ordered Rb₀.₅Li₀.₅Br (space group I4̄2d, tetragonal) by DFT (r2SCAN) → volume 32 Å³ per atom; vs measured: Rb0.5Li0.5Br (Cmcm): volume = 31.56 Å³/atom (diffraction)